First-principles data

Crystal  Symmetry  System  Theory  Remark  Result  experimental value
tantalum niobium oxide (TaNbO4)  Cmmm  at 9 GPa  DFT (PBEsol)  -  V/N 11 Å³/atom  -
aluminum scandium indium nitride (AlScInN3)  C2/c  C2 order with 71% unlike pairs  PET-OMat-S (machine-learned potential)  -  V/N 11 Å³/atom  -
HfMoN2  P4/mmm  -  SevenNet-0 (machine-learned potential)  without LO-TO splitting  maximum zone-center phonon frequency (no LO-TO splitting) 438 cm-1  -
MoSSe3Ta  P3m1  -  PBE+D3(BJ)  -  E_f -0.8 eV atom⁻¹  -
Sr2LaTaO6  Pmm2  at 2 GPa  vdW-DF2  -  computed VBM–CBM gap 2.4 eV  -
HfZrO4 (HZO)  Cmmm  -  DFT (PBEsol)  -  V/N 13 Å³/atom  -
MoWSe4  P-6m2  -  r2SCAN meta-GGA  doubtful: it includes the strain energy of another functional's geometry  E_f -0.7 eV atom⁻¹  -
wurtzite cadmium sulphide  P6_3mc  -  DFT (PBEsol)  -  V/N 25 Å³/atom  volume 25.12 Å³/atom (diffraction)
InSbSeTe2  -  sheet, +3% biaxial strain in its plane  DFT (PBE)  -  min. optical phonon freq. at Γ (imag. as negative) -25.28 cm-1  -
rhombohedral Co17Th2  -  -3% uniaxial strain along [11-20]  DFT (PBEsol)  -  computed VBM–CBM gap 0.0 eV  -
KScSn2O6  Amm2  on the lattice of KScTi2O6  DFT (PBE)  -  mean nearest-neighbour (NN) spacing 2.046 Å; average distance from the Sn site to its 4 nearest neighbors 1.960 Å  -
AsGa4P3  P-43m  -  r2SCAN meta-GGA  doubtful: it includes the strain energy of another functional's geometry  E_f -0.5 eV atom⁻¹  -